Computed values

Within DFT-r2SCAN, MgSO4 (Cmcm, #63) (-1.5% biaxial strain in (001), no Poisson relaxation) is found to have a hole mass (harmonic mean over directions) of 1.999 m_e, an energy relative to the unstrained cell of 4.629 meV/atom and a mean in-plane stress, positive in tension of -3.983 GPa.

Experimentally, CuI (zincblende, F-43m) has a longitudinal speed of sound of 2.797 km/s (single crystal, 300 K, Hill average of single-crystal constants, ultrasonic pulse) and a Debye temperature of 181 K. Within PBE+D4, wurtzite CuI (P6_3mc, #186) is found to have an elastic constant C33 of 83.15 GPa, an elastic constant C44 of 12.40 GPa, a Poisson's ratio (Hill average) of 0.351, a longitudinal speed of sound in a polycrystal of 3.337 km/s, a transverse speed of sound in a polycrystal of 1.601 km/s and an elastic Debye temperature of 177.3 K.

Al2Pt4RuMn (R-3m, #166) was studied in DFT-PBEsol (remark: doubtful), where its lattice constant a equals 4.286 Å, its lattice constant c equals 21.82 Å, its density equals 14.21 g/cm³ and its mean distance to the nearest neighbour equals 2.553 Å.

Within DFT-PBEsol, VBe12 (I4/mmm, #139) (+1% biaxial strain in (001), no Poisson relaxation) is found to have a density of states within about 0.4 eV of the Fermi level of 0.234 states/eV per atom, a spin polarisation near the Fermi level of 0.56 %, a largest spin moment on one atom of 0.368 μB, an energy relative to the unstrained cell of 1.615 meV/atom and a mean in-plane stress, positive in tension of 3.442 GPa.

SnCuO2 (P4mm, #99) was studied in DFT (LDA), where its density of states within about 0.2 eV of the Fermi level equals 0.440 states/eV per atom and its mean Fermi velocity equals 3.191 10⁵ m/s.

Zn2CdS3 (P3m1, #156) (+2.4% biaxial strain in (0001), no Poisson relaxation) was studied in GW (G0W0@PBEsol), where its calculated band gap equals 2.07 eV.

Within DFT (LDA), B5P3N2 (R3m, #160) is found to have a volume of 9.1 Å³/atom.

When unstrained GaPO4 (P3121) is measured, the volume is 12.74 Å³/atom (293 K, diffraction). Within DFT-PBE, alpha-GaPO4 (P3121) (-1.5% biaxial strain in the (0001) plane) is found to have a volume of 13.3 Å³/atom.

Within DFT-PBE, ScInN2 (P4/mmm) is found to have an elastic constant C33 of 275.8 GPa and an elastic constant C44 of 125.7 GPa.

Within revPBE, NbInBa2O6 (P4/mmm, #123) is found to have a hole mass (harmonic mean over directions) of 0.661 m_e.

Pb2SnGe (P-4m2) (-1% uniaxial strain along [110]) was studied in PET-OMAD-S (machine-learned potential), where its volume equals 34.7 Å³/atom.

Within DFT-PBEsol, Ge4TeSe3 (R3m, #160) (P = 4 GPa) is found to have a change in volume of -6.828 %.